{"formula": "ZnIrAsO6", "sg": "P-31c", "xc": "r²SCAN", "As–O nearest-neighbor distance [Å]": 1.85, "Ir–O nearest-neighbor distance [Å]": 1.95, "Zn–O nearest-neighbor distance [Å]": 2.13}
{"formula": "Na2Ag2CaCl6", "sg": "C2/m", "xc": "r2SCAN+rVV10", "electron effective mass me* at 18° from the (001) normal [m₀]": 0.40, "me*[010] [m₀]": 0.41, "effective mass mn* for electrons 18° away from the a axis [m₀]": 0.43}
{"formula": "La2Nb3O8S2", "sg": "Pnnm", "xc": "r2SCAN shifted to the HSE06 gap", "index of refraction along a at a wavelength of 589 nm": 2.44, "index of refraction along b at a wavelength of 589 nm": 2.44, "c-axis refractive index at 589 nm": 2.94}
{"formula": "MgPd2CuGa2", "sg": "P-3m1", "xc": "r²SCAN", "absolute value of the nuclear quadrupole coupling constant of palladium [MHz]": 21.1, "highest zero-field quadrupole resonance frequency of the Pd nuclei [MHz]": 6.34, "electric field gradient (EFG) Vzz at copper nuclei [×10²¹ V/m²]": 0.47, "copper electric field gradient (EFG) asymmetry parameter": 0.00, "absolute value of the nuclear quadrupole coupling constant of copper [MHz]": 2.50, "highest zero-field quadrupole resonance frequency of the Cu nuclei [MHz]": 1.25}
{"formula": "La9In4C", "sg": "I4/m", "xc": "r²SCAN", "5d-projected local density of states at the Fermi level per eV per lanthanum atom": 0.69, "4f-projected local density of states at the Fermi level per eV per lanthanum atom": 0.056, "5s-projected local density of states at the Fermi level per eV per indium atom": 0.017, "5p-projected local density of states at the Fermi level per eV per indium atom": 0.24, "2p-projected local density of states at the Fermi level per eV per carbon atom": 0.052}
{"formula": "La4Ni3Sb8", "sg": "I-42m", "xc": "r2SCAN+rVV10", "Fermi-level DOS including spin-orbit effects [per eV per atom]": 0.52}
{"formula": "CsNp2O7", "sg": "Pm", "xc": "r2SCAN+U", "mean net atomic charge of Cs from Bader analysis [e]": 0.91, "mean net atomic charge of Np from Bader analysis [e]": 2.93, "mean net atomic charge of O from Bader analysis [e]": -0.97}
{"formula": "CrSiTe3", "sg": "R-3", "xc": "r2SCAN+rVV10", "magnetic Curie temperature [K]": 98, "magnetic ordering temperature in the mean-field approximation [K]": 166, "paramagnetic Curie–Weiss temperature [K]": 166, "magnon bandwidth W [meV]": 57, "spin wave stiffness D [meV Å²]": 86, "exchange stiffness coefficient [pJ/m]": 0.74, "measured": "Curie temperature = 32 K, spin stiffness = 20 meV Å² (give or take 3, a mean over directions, at low temperatures, from magnetisation by Bloch's law, on single crystals)"}